| Formula | Symmetry | System | Theory | Remark | Result | experiment |
|---|---|---|---|---|---|---|
| monoclinic ordered Sn2.5Ge1.5C | #8 | - | PBE+D3(BJ) | doubtful: it includes the strain energy of another functional's geometry | enthalpy of formation 0.5 eV per atom | - |
| tetragonal Cd2 Te3 Zn1 | #119 | -3% uniaxial deformation along [001] | PET-OMAD-S+D3(BJ) (machine-learned potential) | - | cell volume per atom 31 Å3/atom | - |
| Ga1 Sb1 Se1 Te2 | - | 2D form | GGA-PBEsol | - | electron work function 4.9 eV | - |
| zinc-blende CdS | F-43m | - | PBE+D4 | - | birefringence Δn (n_e − n_o) 0.000 | CdS (P63mc): size of the birefringence 0.023 (cadmium yellow pigment) |
| TiO2 | Fd-3m | - | PET-OMat-S+D3(BJ) (machine-learned potential) | - | G_VRH 16.60 GPa; isotropic Young's modulus in the Voigt–Reuss–Hill (VRH) scheme 46.97 GPa; Poisson's ratio (Hill) 0.415; aggregate compressional wave velocity V_P 7.982 km s⁻¹; transverse elastic wave velocity in the polycrystal 3.040 km s⁻¹; Debye temperature from elastic constants 352.9 K | TiO2 (P42/mnm): Young's modulus 273 GPa (density 4200 kg/m3, read from graph); TiO2 (phase not stated): shear modulus 113 GPa (polycrystal, 298 K), transverse speed of sound 5.13 km/s (298 K), Debye temperature 782 K; TiO2 (rutile, P42/mnm): Poisson's ratio 0.28, longitudinal speed of sound 9.26 km/s (polycrystal, Hill average from single-crystal data) |
| 4H-Ge | P63/mmc | +1.5% biaxial strain in the (0001) plane | Tersoff (force field) | without LO-TO splitting | maximum zone-center phonon frequency (no LO-TO splitting) 325 cm-1 | unstrained Ge (Fd-3m): highest zone-centre phonon 301 cm⁻¹ (Raman spectroscopy) |
| CuAu-ordered AlGaAs2 | P-4m2 | - | GFN1-xTB (tight binding) | - | cell volume per atom 23 Å3/atom | - |
| trigonal Li2 Na2 Se3 Te1 | #156 | under an applied pressure of 0.5 GPa | GGA-PBEsol | - | cell volume per atom 23 Å3/atom | - |
| tetragonal ordered In0.75Ga0.25P | #115 | - | GGA-PBE | without LO-TO splitting | maximum zone-center phonon frequency (no LO-TO splitting) 332 cm-1 | - |
| rhombohedral Ag2 Nb1 O6 Ta1 | #146 | - | DFT-LDA | - | calculated minimum direct band gap 1.662 eV | - |
| trigonal B1 Ga1 P2 | #156 | -1% isotropic strain within the (0001) plane | PW91 | - | calculated minimum direct band gap 0.967 eV | - |
| trigonal N4 Ta1 Ti2 W1 | #156 | +1.6% uniaxial deformation along [0001] | GGA-PBEsol | - | mean strain normal to the load axis -0.389 % | - |
| monoclinic ordered Si0.125Ge0.875 | #8 | -1% isotropic strain within the (010) plane | r2SCAN meta-GGA | - | maximum first-shell Ge–neighbour separation r_max 2.450 Å; strain perpendicular to the (010) plane 0.423 % | - |
| rhombohedral Cl2 Cu1 Li1 | #166 | under an applied pressure of 6 GPa | GGA-PBE | - | orientationally averaged effective hole mass (harmonic average) 1.570 mₑ | - |
| cubic Ba1 O6 Sr1 Zr2 | #225 | - | rSCAN | - | calculated bandgap energy 3.8 eV | - |
| monoclinic Pb4 Sn3 Te7 | #12 | +1% uniaxial deformation along [100] | GGA-PBE | doubtful | conduction-band effective mass 0.13 mₑ | - |